Q: What does r²SCAN give for Fe3As in Pm-3m?
A: The lattice constant a is 3.706 Å, the density is 7.907 g/cm³, the mean distance to the nearest neighbour is 2.621 Å and the shortest distance from Fe to another atom is 2.621 Å.

Task: estimate the HSE06+D3 result for WS2 in P-6m2 (at 4.5 GPa).
Answer: volume 18 Å³/atom
In the lab, WS2 (R3m) at ambient pressure shows a volume of 17.74 Å³/atom (diffraction).

Q: What does SevenNet-0 (machine-learned potential) give for InPbAsSe in R3m (remark: doubtful: the cell is unstable against strain in DFT)?
A: The shear modulus (Hill average) is 7.25 GPa, the Young's modulus (Hill average) is 20.15 GPa, the elastic constant C11 is 37.88 GPa, the elastic constant C12 is 20.29 GPa, the elastic constant C13 is 28.37 GPa and the elastic constant C33 is 57.84 GPa.

Q: What does SOGGA11 give for InCu2Co3 in C2/m?
A: The density of states within about 0.2 eV of the Fermi level is 1.464 states/eV per atom, the spin polarisation near the Fermi level is -76.85 % and the largest spin moment on one atom is 1.449 μB.

Q: What does r²SCAN give for Al2LiIO6 in R3?
A: The volume is 10 Å³/atom.

Q: What does rVV10 give for C10H6Cl2N2S2 in P-1?
A: The electron effective mass is 0.87 m_e.

Task: estimate the PET-OMat-S+D3(BJ) (machine-learned potential) result for Cd4Zn3S6Se in R3m.
Answer: lowest optical phonon at the zone centre (negative if imaginary) 23.77 cm⁻¹

Q: What does r²SCAN give for MnFe2PdPt2 in P4mm (on the lattice of MnFe2PdNi2)?
A: The bulk modulus is 344 GPa.

Q: What does AM05 give for GaAu2Co2Sb in P-6m2?
A: The density of states within about 0.2 eV of the Fermi level is 0.774 states/eV per atom.

Task: estimate the HSE result for AlInTa2O8 in Cm (on the lattice of InFeTa2O8).
Answer: mean distance to the nearest neighbour 1.923 Å and mean distance from the Al site to its 6 nearest neighbours 2.011 Å

Q: What does r²SCAN give for TiCuO3 in P-1?
A: The magnetic moment is 0.0 μB/atom.

Task: estimate the GGA-PBEsol result for HgPdF6 in R-3.
Answer: bulk modulus 30 GPa

Q: What does optB88-vdW give for MoNiCu2O6 in R3?
A: The density of states within about 0.2 eV of the Fermi level is 0.848 states/eV per atom, the spin polarisation near the Fermi level is 12.34 % and the largest spin moment on one atom is 1.298 μB.

Task: estimate the r²SCAN result for Hf4CrN4 in I4/m.
Answer: magnetic moment 0.2 μB/atom

Q: What does GGA-PBEsol give for Zn4MnSe4Te in I-4?
A: The computed band gap is 0.9 eV.

Q: What does sX-LDA give for Ir4Mg2SrSi4 in I-42m?
A: The computed band gap is 0.0 eV.